Calculated properties

| Compound | Space group | Case | Functional | Remark | Result | observed |
|---|---|---|---|---|---|---|
| trigonal Al5As6In | P3m1, No. 156 | - | HSE06 hybrid DFT | - | calculated minimum direct energy gap 1.876 eV | - |
| monoclinic Ag3BiCd2O6 | C2/m, No. 12 | -3% (010) biaxial strain | HSE06 hybrid DFT | doubtful | calculated minimum direct energy gap 0.977 eV | - |
| monoclinic AlN3W | P2_1/m, No. 11 | - | DD-RSH-CAM | - | calculated minimum direct energy gap 3.498 eV | - |
| trigonal BrH2K3 | P-3m1, No. 164 | - | r2SCAN0 | - | calculated minimum direct energy gap 5.797 eV | - |
| rhombohedral AcH6Rh | R-3m, No. 166 | -3% (0001) biaxial strain, out-of-plane dimension fixed | r2SCAN meta-GGA | - | calculated minimum direct energy gap 2.668 eV | - |
| Au4H4SeS3 | Cm | -1.6% biaxial strain in the (100) plane | r2SCAN+D3(BJ)-ATM | - | calculated minimum direct energy gap 1.728 eV | - |
| Mg4ZnS3Se2 | R3m | +1% biaxial strain in the (0001) plane, other dimensions held | SCAN0 | - | calculated minimum direct energy gap 4.195 eV | - |
| Ba2LaNbO6 | C2/m | -2% uniaxial strain along [100] | LC-ωPBE | - | calculated minimum direct energy gap 10.21 eV; ΔE vs. the undeformed cell 3.469 meV per atom; uniaxial normal stress (compression negative) -3.494 GPa | - |
| monoclinic C2H6Zn | P2_1/c, No. 14 | 0.5 GPa | DSH | - | calculated minimum direct energy gap 7.376 eV | - |
| rhombohedral GaIn3LuN5 | R3m, No. 160 | - | SOGGA | - | calculated minimum direct energy gap 0.282 eV | - |
| triclinic Cu2GaInSSe3 | P1, No. 1 | - | optB88-vdW | doubtful: the gap is so narrow that the bands may be crossed or inverted | calculated minimum direct energy gap 0.045 eV | - |
| CdS | R3m | - | HSE06 hybrid DFT | - | calculated minimum direct energy gap 2.209 eV | CdS (P63mc): band gap 2.4 eV (295 K) |
| tetragonal Ba2ClGaO3 | P4/nmm, No. 129 | same cell size and shape as Ba2InO3Cl | HSE06 hybrid DFT | - | calculated minimum direct energy gap 3.062 eV | - |
| tetragonal AgIn5Se8 | P-42m, No. 111 | - | M05-2X | - | calculated minimum direct energy gap 3.700 eV | band gap 1.1 eV (polycrystal, UV-vis absorption edge) |
| Rb4KH5 | R-3m | - | r2SCAN-L | - | calculated minimum direct energy gap 3.292 eV | - |
| rhombohedral BeCd4Te5 | R3m, No. 160 | +1% [0001] uniaxial strain | HISS+SOC | - | calculated minimum direct energy gap 1.685 eV | - |
| tetragonal BeTe2Zn | I-42d, No. 122 | - | GW (G0W0@r2SCAN) | - | calculated minimum direct energy gap 3.032 eV | - |
| trigonal SSe3SnZn3 | P3m1, No. 156 | - | HSE06 hybrid DFT | - | calculated minimum direct energy gap 1.617 eV | - |
| rock-salt FNa | Fm-3m, No. 225 | -3% (111) biaxial strain | HLE17 | - | calculated minimum direct energy gap 8.659 eV | unstrained FNa (Fm-3m): optical gap 10.71 eV |
| monoclinic AgGaSe3Zn | Cm, No. 8 | - | r2SCAN+D3(BJ) | - | calculated minimum direct energy gap 0.639 eV | - |
| monoclinic Ge3Si4Sn | Cm, No. 8 | -1% (001) biaxial strain | HSEsol | doubtful | calculated minimum direct energy gap 0.812 eV | - |
| rhombohedral AlInO3 | R3c, No. 161 | - | r2SCAN meta-GGA | - | calculated minimum direct energy gap 3.098 eV | - |
| Mg3ZnO4 | Pmmm | +2.4% biaxial strain in the (001) plane | r2SCANh | - | calculated minimum direct energy gap 4.988 eV | - |
| Al8PAs5Sb2 | R3m | - | DFT (PBEsol) | - | calculated minimum direct energy gap 0.674 eV | - |
| monoclinic AgO3Sb | C2/m, No. 12 | - | r2SCAN-L | - | calculated minimum direct energy gap 0.365 eV | AgO3Sb (Fd-3m): band gap 2.3 eV (powder, spectroscopic ellipsometry) |
| triclinic AlCdInSe3Te | P1, No. 1 | ε = +3.6% along [100], all other strain components zero | HSE06 hybrid DFT | - | calculated minimum direct energy gap 2.116 eV | - |
| ScGaAl2N4 | Cmmm | - | B1WC | - | calculated minimum direct energy gap 3.501 eV | - |
| tetragonal Bi2Cs2MgSr | P-4m2, No. 115 | - | HSE06 hybrid DFT | - | calculated minimum direct energy gap 1.148 eV; Voigt–Reuss–Hill shear modulus 8.65 GPa; E_Hill 21.96 GPa; c11 31.85 GPa; c12 9.92 GPa; c13 9.58 GPa | - |
| beta-Li3N | - | - | r2SCAN meta-GGA | - | calculated minimum direct energy gap 2.661 eV | - |
| tetragonal Cd2SeTe2Zn | I-4m2, No. 119 | sheared by +1.2% between the [001] and [100] axes | r2SCAN meta-GGA | - | calculated minimum direct energy gap 1.077 eV | - |
| orthorhombic Cu2S3Si | Cmc2_1, No. 36 | -3% (001) biaxial strain | HSE06 hybrid DFT | - | calculated minimum direct energy gap 2.457 eV; ΔE vs. the undeformed cell 16.54 meV per atom; average in-plane stress (tensile positive) -5.117 GPa | unstrained Cu2S3Si (Cc): band gap 2.56 eV (powder) |
| orthorhombic In4S4SeTe | Imm2, No. 44 | - | HSE06 hybrid DFT | - | calculated minimum direct energy gap 2.473 eV | - |